First-principles data

1. Pt2 Rh1 (space group P-3m1), point defect Pd_{Rh}, under +1.5% of biaxial strain in the (0001) plane ({111} on the underlying cubic axes), 11.1% Pd: GGA-PBE lattice constant a 2.819 Å, lattice constant c 6.701 Å, mean distance from the doped site to its 12 nearest neighbours 2.794 Å, change in volume per atom 0.112 %
2. SnSi3 (space group P-4m2), Ga substituting for Si (next to 2 Si and 2 Sn), 1 in 24: GGA-PBE lattice constant a 4.059 Å, lattice constant c 5.823 Å, mean distance from the doped site to its 4 nearest neighbours 2.525 Å, change in volume per atom 0.400 %
3. CaZn2As2 (space group P-3m1): GGA-PBE lattice constant a 4.193 Å, lattice constant c 7.035 Å, density 4.972 g/cm³, mean distance to the nearest neighbour 2.640 Å, shortest distance between two atoms 2.544 Å; vs experiment: a = 4.162, c = 7.01 Å (diffraction), density = 5.06 g/cm³ (CaAl2Si2 type, X-ray density, X-ray diffraction)
4. Ga4P2AsSb (space group P3m1): GGA-PBE lattice constant a 4.051 Å, lattice constant c 13.36 Å
5. Ge1 O6 Si2 (space group C2): GGA-PBEsol lattice constant a 8.665 Å, lattice constant b 4.932 Å, lattice constant c 5.511 Å
6. Al2 Ca3 Ga1 Sb1 (space group Imm2): GGA-PBE lattice constant a 4.307 Å, lattice constant b 4.575 Å, lattice constant c 19.19 Å, density 3.212 g/cm³, mean distance to the nearest neighbour 2.868 Å, shortest distance between two atoms 2.526 Å
7. zinc-blende GaP (space group F-43m): GGA-PBEsol lattice constant a 5.436 Å, density 4.164 g/cm³, mean distance to the nearest neighbour 2.354 Å, mean distance from P to its 4 nearest neighbours 2.354 Å; vs experiment: a = 5.45 Å (300 K), density = 4.13 g/cm³ (zincblende, 300 K)
8. zinc-blende MgSe (space group F-43m): GGA-PBEsol lattice constant a 5.936 Å, density 3.279 g/cm³, mean distance to the nearest neighbour 2.570 Å, shortest distance between two atoms 2.570 Å; vs experiment: MgSe (rock salt, Fm-3m): density = 4.21 g/cm³
9. ScLiSn (space group F-43m), Pb substituting for Li, 1 in 8: GGA-PBE lattice constant a 6.423 Å, mean distance from the doped site to its 8 nearest neighbours 3.003 Å, change in volume per atom 4.577 %
10. Ag1 Ni7 (space group Fm-3m): GGA-PBEsol lattice constant a 7.096 Å
11. B4 Y1 (space group P4/mbm), point defect Se_{B} (site 2 of 3), 1 in 32: LDA lattice constant a 7.066 Å, lattice constant c 4.075 Å, mean distance from the doped site to its 5 nearest neighbours 2.053 Å, change in volume per atom 4.453 %
12. Ir1 Te2 (space group C2/m): r²SCAN lattice constant a 20.06 Å, lattice constant b 4.029 Å, lattice constant c 5.401 Å, density 10.21 g/cm³, mean distance to the nearest neighbour 2.641 Å, β of the conventional cell 90.39 °; vs experiment: a = 19.945, b = 3.996, c = 5.313 Å (powder XRD, on the paper's own axes); Ir1 Te2 (P-3m1): density = 10.3 g/cm³ (X-ray density)